1. Al2GaLa2Ge (No. 187): HISS+SOC calculated energy band gap 0.0 eV
2. ordered W0.25Mo0.75SeTe (No. 156), +3.38% shear strain between [1-100] and [11-20]: r2SCAN+rVV10 calculated energy band gap 0.3 eV
3. Ti3P (No. 223): optB88-vdW calculated energy band gap 0.0 eV
4. Pt3Sn2Pb (R32): HSE calculated energy band gap 0.0 eV
5. fluorite-type lutetium dihydride, +4.5% shear strain between [001] and [110]: HISS calculated energy band gap 0.0 eV [expt.: unstrained LuH2 (cubic fluorite, Fm-3m): band gap = 0 eV (metallic, no gap)]
6. ZrRuN (P4/nmm): HSE calculated energy band gap 0.0 eV
7. LuHAt2 (P63/mmc): TASK calculated energy band gap 3.7 eV
8. Bi2ZnCaBa (No. 36), +1% biaxial strain in the (001) plane: HSE calculated energy band gap 0.4 eV
9. As5P3 (P1): LDA (remark: doubtful: it relaxed to a cell whose proportions differ from the given one's by over 8%) calculated energy band gap 0.0 eV
10. GaZnAu2Mg (No. 156): HSE calculated energy band gap 0.0 eV
11. VNbO5 (No. 62): GGA-PBEsol calculated energy band gap 1.9 eV
12. ordered In0.25Ga0.75N (No. 115), +2.25% uniaxial strain along [100]: MN15-L calculated energy band gap 1.1 eV [expt.: In0.25Ga0.75N (alloy, wurtzite, P63mc): band gap = 2.71 eV (film, spectroscopic ellipsometry)]
13. AgNiNb (No. 194): HSE calculated energy band gap 0.0 eV
14. ordered Zr0.5Ti1.5N (No. 74), at 8 GPa: HSE calculated energy band gap 0.0 eV
15. WC-type molybdenum mononitride (No. 187), +1.2% shear strain between [11-20] and [0001]: r²SCAN calculated energy band gap 0.0 eV [expt.: unstrained MoN (hexagonal, ordered, P63mc): band gap = 0 eV (a metal, no gap)]
16. Ba3SnS4 (Pmm2), at 8 GPa: HSE calculated energy band gap 1.5 eV
17. CuCNS (No. 186), -1% biaxial strain in the (10-10) plane: HSE calculated energy band gap 3.2 eV [expt.: unstrained CuCNS (P63mc): band gap = 3.6 eV]
18. MgCaSrP2 (No. 36): DD-r2SCANH calculated energy band gap 2.2 eV
19. Al4Sc5Y (No. 123): HSE calculated energy band gap 0.0 eV
20. indium nitride (InN) (No. 216): HSE calculated energy band gap 0.5 eV [expt.: band gap = 0.61 eV (zincblende, direct)]
21. Be2PN3 (No. 36), at 5 GPa: r²SCAN calculated energy band gap 5.5 eV
22. LaCsTe2 (No. 160), -1.2% uniaxial strain along [11-20]: DSH calculated energy band gap 2.8 eV
23. In2ZnSiN4 (No. 121): M06 calculated energy band gap 2.8 eV
24. AgZn (No. 166), on the lattice of AuAg: GGA-PBEsol calculated energy band gap 0.0 eV [expt.: unstrained AgZn (phase not stated): band gap = 0 eV (metallic, no gap)]
25. stannite-type copper zinc germanium selenide, +2% biaxial strain in the (001) plane: HSE calculated energy band gap 0.8 eV [expt.: unstrained Cu2ZnGeSe4 (phase not stated): band gap = 1.63 eV (direct)]
26. TiZrSi (No. 46): HSE03+SOC calculated energy band gap 0.0 eV
27. GaFe2B2 (No. 65): PBEsol+DMFT calculated energy band gap 0.0 eV
28. TiTa2N3 (No. 38): HISS+SOC calculated energy band gap 0.0 eV
29. CuZn2 (No. 129), -3.6% biaxial strain in the (001) plane, other dimensions held: GGA-PBEsol calculated energy band gap 0.0 eV
30. clinosafflorite (cobalt diarsenide): HSEsol calculated energy band gap 0.3 eV [expt.: band gap = 0.35 eV (thermal gap, approximate)]
31. ScCaB4 (No. 191): HSEsol+SOC calculated energy band gap 0.0 eV
32. NiGeO3 (No. 161): LDA (remark: not the ground state) calculated energy band gap 0.4 eV